## Al2In2P3As (space group R3m, rhombohedral), +1.5% (0001) biaxial strain
GGA-PBEsol results
remark: without LO-TO splitting
highest-frequency Γ mode without LO–TO splitting: 428 cm^-1

## ZnPd6W (space group P4/mmm, tetragonal)
SCAN results
density of electronic states g(E) within roughly 0.2 eV on either side of the Fermi level: 0.276 states/eV per atom

## Au2YGe2 (space group I4/mmm, tetragonal), external pressure of 6 GPa
r²SCAN results
density of electronic states g(E) within roughly 0.2 eV on either side of the Fermi level: 0.220 states/eV per atom

## SiO2 (space group Ibam, orthorhombic)
r2SCAN+D4 results
remark: without LO-TO splitting
highest-frequency Γ mode without LO–TO splitting: 1236 cm^-1
measured: SiO2 (rutile (stishovite), P42/mnm): highest zone-centre phonon = 967 cm⁻¹ (Raman scattering)

## AlNi2Mo (space group P4/mmm, tetragonal)
PBEsol+DMFT results
largest long-lived d-shell local moment in the paramagnetic state: 0.125 μ_B
largest instantaneous d-shell magnetic moment: 1.772 μ_B
quasiparticle mass enhancement factor m*/mb: 1.269

## MoW3 (space group P4/nmm, tetragonal)
r2SCAN+SOC results
remark: doubtful
density of electronic states g(E) within roughly 0.2 eV on either side of the Fermi level: 0.404 states/eV per atom

## PtCu (space group P4/mmm, tetragonal)
GGA-PBEsol results
calculated E_gap: 0.00 eV

## Mo2SrBaO8 (space group Pm, monoclinic), -1.6% (100) biaxial strain
r2SCAN+SOC results
E_strain: 1.237 meV per atom
mean biaxial stress (tension positive): -0.737 GPa

## CdZrZn2 (space group P4/mmm)
sX-LDA results
density of electronic states g(E) within roughly 0.2 eV on either side of the Fermi level: 0.374 states/eV per atom
average Fermi velocity: 7.784 10⁵ m/s

## PdSe2 (space group Pa-3), at 4 GPa
PET-OMAD-S (machine-learned potential) results
softest optical mode frequency at q = 0 (negative if unstable): 51.20 cm^-1

## Zn2HgCdTe4 (space group P-42m, tetragonal)
r²SCAN results
V/N: 31.8 A^3/atom

## 1T-PtSe2 (space group P-3m1, trigonal), fixed CrSe2 cell
r2SCAN+rVV10 results
remark: without LO-TO splitting
highest-frequency Γ mode without LO–TO splitting: 239 cm^-1

## SrO2 (space group P42/mnm)
LDA results
total energy with respect to the C2/c structure: 84.56 meV per atom

## In5Ga3N8 (space group Cm)
LDA results
remark: doubtful: it includes the strain energy of another functional's geometry
formation energy from the elements: -0.54 eV/atom

## Ga7PSb6 (space group I-4m2, tetragonal)
PET-OMAD-S (machine-learned potential) results
K0: 52 GPa

## Sr3Ba3As2PBr3 (space group Cm, monoclinic), +3.6% (010) biaxial strain
r²SCAN results
softest optical mode frequency at q = 0 (negative if unstable): 42.90 cm^-1
average electronic part of the relative permittivity: 4.970
static refractive index n(0) averaged over directions: 2.229

## Mo3Te2SSe3 (space group Cm, monoclinic)
rVV10 results
formation energy from the elements: -0.51 eV/atom

## Ca6SeTe2S3 (space group C2)
PET-OMAD-S (machine-learned potential) results
formation energy from the elements: -1.96 eV/atom

## ZnAuCuZr (space group F-43m, cubic)
r²SCAN results
V/N: 16.3 A^3/atom

## ceria (CeO2) (space group Fm-3m)
EV93 results
calculated min. direct gap: 2.021 eV
measured: smallest direct gap = 3.27 eV (cubic fluorite, powder, UV-vis absorption)

## SrMgCd5 (space group I-4m2)
GGA-PBEsol results
formation energy from the elements: -0.24 eV/atom

## Cu3Ni4Ge2 (space group P-3m1)
GGA-PBEsol results
remark: without LO-TO splitting
highest-frequency Γ mode without LO–TO splitting: 255 cm^-1

## Th2NAsO (space group P3m1, trigonal), +0.5% (0001) biaxial strain
r2SCAN+D3(BJ)-ATM results
V/N: 19.9 A^3/atom

## AgNa4F4Br (space group Cm, monoclinic)
HSE results
calculated E_gap: 4.10 eV